Q: What does PBE give for the (11-20) surface of EuGe2 (P6/mmm) (8.8 Å film)?
A: The highest spin magnetic moment among all atomic sites is 6.571 μ_B.

Q: What does PBEsol give for hexagonal Gd2O3 (#164)?
A: The highest spin magnetic moment among all atomic sites is 6.759 μ_B.

Task: estimate the PBEsol result for Zn6Eu3AsP5 (#157).
Answer: highest spin magnetic moment among all atomic sites 6.680 μ_B and mixing energy relative to EuZn2P2 and EuZn2As2 in the P-3m1 structure 2.155 meV atom⁻¹

Q: What does PBE give for AuCrO2 (R-3m)?
A: The highest spin magnetic moment among all atomic sites is 2.702 μ_B.

Task: estimate the PBEsol result for the point defect v_O^0 (next to 1 Nb) in high-temperature tetragonal NbPO5 (supercell size: 28 atoms) (remark: doubtful).
Answer: highest spin magnetic moment among all atomic sites 0.522 μ_B

Q: What does r2SCAN give for the NiCo4Fe5(110) surface (#123) (t_film = 5.9 Å)?
A: The highest spin magnetic moment among all atomic sites is 3.162 μ_B.

Task: estimate the r2SCAN result for the point defect Mo_Al (site 2 of 2) in ordered AlIn0.5Ga0.5O3 (#146) (on 1 of 8 sublattice sites) (remark: doubtful).
Answer: highest spin magnetic moment among all atomic sites 1.654 μ_B

Task: estimate the PBEsol result for the point defect Mo_Nb in ordered LiTa0.5Nb0.5O3 (#146) (on 1 of 4 sublattice sites) (remark: doubtful).
Answer: highest spin magnetic moment among all atomic sites 0.679 μ_B

Task: estimate the r2SCAN result for the point defect Se_Ga^0 (site 2 of 2) in defect chalcopyrite Ga2HgSe4 (supercell size: 35 atoms) (remark: doubtful: the result may have an error that comes from the set-up or the analysis).
Answer: highest spin magnetic moment among all atomic sites 0.243 μ_B

Q: What does LDA give for an isolated sheet of Bi2MnS4 (#166) (1 monolayer)?
A: The highest spin magnetic moment among all atomic sites is 4.655 μ_B.

Q: What does LDA+U give for CrBO3 (#167)?
A: The highest spin magnetic moment among all atomic sites is 2.888 μ_B.

Task: estimate the PBE result for the point defect Se_Br in ordered CsCl0.5Br0.5 (#166) (on 1 of 7 sublattice sites) (remark: doubtful).
Answer: highest spin magnetic moment among all atomic sites 0.802 μ_B

Q: What does r²SCAN+rVV10 give for the point defect Bi_Mo in ordered W0.5Mo0.5Se2 (#2) (on 1 of 4 sublattice sites)?
A: The highest spin magnetic moment among all atomic sites is 0.383 μ_B.

Task: estimate the PBEsol result for Ba2NiWO6 (Fm-3m).
Answer: highest spin magnetic moment among all atomic sites 1.580 μ_B
Experiment gives Ba2NiWO6 (Fm-3m) an ordered moment of 2.3 μB (perovskite, for Ni, neutron diffraction).

Task: estimate the PBE result for a neutral Bi-on-Co antisite in ZrCoBi (F-43m) (24-atom cell).
Answer: highest spin magnetic moment among all atomic sites 0.001 μ_B

Task: estimate the LAK result for V substituting for W in WMoO6 (P4cc) (1 in 4).
Answer: highest spin magnetic moment among all atomic sites 0.174 μ_B

Q: What does PBEsol give for Zr4VTa3C4N4 (#156) (remark: doubtful)?
A: The highest spin magnetic moment among all atomic sites is 0.163 μ_B.

Q: What does PBE give for the point defect Ca_Cs^0 in perovskite CaCsF3 (supercell size: 35 atoms) (remark: doubtful: the result may have an error that comes from the set-up or the analysis)?
A: The highest spin magnetic moment among all atomic sites is 0.053 μ_B.

Task: estimate the r2SCAN result for the FeNi(11-20) surface (#187) (t_film = 8.6 Å).
Answer: highest spin magnetic moment among all atomic sites 3.129 μ_B

Task: estimate the vdW-DF result for CrF2 (P21/c) (under -1.2% of biaxial strain in the (100) plane).
Answer: highest spin magnetic moment among all atomic sites 3.752 μ_B
Experiment gives CrF2 (P21/c) an ordered moment of 3.6 μB (for Cr, give or take 0.2, at 1.9 K, by neutron diffraction, on a powder).

Task: estimate the PBE result for the point defect N_O (next to 1 Ti and 1 Zr) in ordered BaZr0.5Ti0.5O3 (#99) (doped with 8.33% nitrogen) (remark: doubtful).
Answer: highest spin magnetic moment among all atomic sites 0.485 μ_B

Task: estimate the LAK result for Mg3CoSi2O8 (Pmc21).
Answer: highest spin magnetic moment among all atomic sites 2.737 μ_B

Q: What does PBE+U give for zircon-type VGdO4?
A: The highest spin magnetic moment among all atomic sites is 6.838 μ_B.

Q: What does r2SCAN give for CuRbBr3 (#60) (remark: not the ground state)?
A: The highest spin magnetic moment among all atomic sites is 0.500 μ_B.

Task: estimate the r2SCAN result for an isolated sheet of rhombohedral CrBr3 (1 monolayer).
Answer: highest spin magnetic moment among all atomic sites 3.042 μ_B

Task: estimate the revTPSS result for AlFeBi2O6 (#146).
Answer: highest spin magnetic moment among all atomic sites 3.988 μ_B

Q: What does PBEsol give for an isolated sheet of ordered Hf0.5Ti0.5VO4?
A: The highest spin magnetic moment among all atomic sites is 0.965 μ_B.

Task: estimate the HSE06 result for CrAgTe2 (#164).
Answer: highest spin magnetic moment among all atomic sites 3.545 μ_B

Q: What does PBEsol give for the point defect H_i^0 in RbH (#139) ((001)-oriented, in-plane biaxial strain of -2%, supercell size 32 atoms)?
A: The highest spin magnetic moment among all atomic sites is 0.034 μ_B.

Q: What does HSE03 give for the CoFeSi2(100) surface (#4) (t_film = 4.4 Å)?
A: The highest spin magnetic moment among all atomic sites is 2.586 μ_B.

Task: estimate the r²SCAN+rVV10 result for an isolated sheet of ordered NiCl1.5Br0.5 (#12) (1 monolayer).
Answer: highest spin magnetic moment among all atomic sites 1.569 μ_B

Q: What does PBE give for the CrKRb2F6(110) surface (#225) (t_film = 12.7 Å)?
A: The highest spin magnetic moment among all atomic sites is 2.355 μ_B.